First-principles data

zinc-blende AlP (F-43m, cubic) by PET-OMATPES (a learned potential that was trained on r²SCAN), at its own relaxed structure and not DFT's -> volume per atom 20.5 Å³/atom
YAB (YAl3(BO3)4) (R32) by vdW-DF-cx -> enthalpy of formation -2.95 eV atom⁻¹
CsCl-type AgMg by r²SCAN+rVV10 -> c33 93.6 GPa, c44 57.2 GPa, c66 57.2 GPa [experiment: C44 = 47.55 GPa (single crystal, 300 K, ultrasonic pulse-echo)]
trigonal BiITe (P3m1, trigonal) by r²SCAN+D3 (remark: the highest polar mode's) -> TO phonon frequency at Γ 153 1/cm